{"compound": "Mo2Re (001) surface", "space_group": "#69", "system": "13.2 Å film", "method": "PBEsol", "density of states N(E) averaged over approximately EF ± 0.2 eV [states/eV per atom]": 1.079}
{"compound": "Co6Pd (100) surface", "space_group": "#12", "system": "3.9 Å film", "method": "PBEsol", "mean nearest-neighbour distance [Å]": 2.325, "slab thickness d between the centres of the outermost atoms [Å]": 3.052, "min. internuclear distance [Å]": 2.278}
{"compound": "Cu2FeSnS4 (CFTS)", "space_group": "#42", "system": "substitutional Al on the Sn site (Al_Sn), 1 in 4", "method": "PBEsol", "substitution energy [eV]": -1.6}
{"compound": "face-centered cubic cobalt (111) surface", "system": "8.1 Å film", "method": "PBEsol", "remark": "doubtful: it includes the strain energy of another functional's geometry", "surface energy γ [J/m^2]": 2.4, "measured": "Co (Fm-3m): mean surface energy 1.95 J/m² (solid-vapour, near melting point)"}
{"compound": "anhydrite (calcium sulfate)", "method": "PBEsol0", "calculated band gap Eg [eV]": 8.7}
{"compound": "ScAlGa2O6", "space_group": "#146", "method": "SevenNet-l3i5 (machine-learned potential)", "excess enthalpy over a mechanical mixture of R-3 AlGaO3 and R-3 ScGaO3 [meV atom⁻¹]": 21.29}
{"compound": "La3GdPt4Bi4", "space_group": "P-43m", "method": "PW91+U", "remark": "doubtful: it includes the strain energy of another functional's geometry", "excess enthalpy over a mechanical mixture of F-43m GdPtBi and F-43m LaPtBi [meV atom⁻¹]": 3.490}
{"compound": "BaCd2SbBi (11-20) surface", "space_group": "#156", "system": "4.9 Å film", "method": "PBE", "ionization energy [eV]": 4.1}
{"compound": "GaAlO3 (010) surface", "space_group": "#9", "system": "8.4 Å film", "method": "HSE06@PBE", "calculated minimum vertical band gap [eV]": 4.962, "measured": "GaAlO3 (alloy, R-3c): band gap 6.45 eV (film, XPS energy-loss onset)"}
{"compound": "WMoSi4", "system": "(100)-oriented film, about 8 Å thick ({001} on the underlying tetragonal axes), with As for the outermost Si", "method": "PBEsol", "density of states N(E) averaged over approximately EF ± 0.2 eV [states/eV per atom]": 0.736}
{"compound": "In3GaSe4", "space_group": "#8", "system": "two-dimensional (2D) nanosheet, 2 layers", "method": "LDA", "remark": "doubtful", "electron affinity χ [eV]": 4.8}
{"compound": "BaHCl (barium hydride chloride)", "system": "(100)-oriented film, about 9 Å thick, with Pb for the outermost Ba", "method": "PBEsol", "z_max − z_min of the atomic positions [Å]": 6.478, "substituent–host nearest-neighbor distance in the film [Å]": 1.984}